DFT results

Formula	Space group	System	Theory	Atomic volume [A^3/atom]	observed
Sc2InGaN4 (scandium indium gallium nitride)	Cmmm	-	DFT-r2SCAN	11	-
WMoCV	P3m1	-	DFT-r2SCAN	13	-
6H-SiC	P63mc	started as P63mc (form 1)	DFT-r2SCAN	10	volume 10.36 Å³/atom (6-layer polytype, diffraction)
AuPd2In	P3m1	-	DFT-r2SCAN	17	-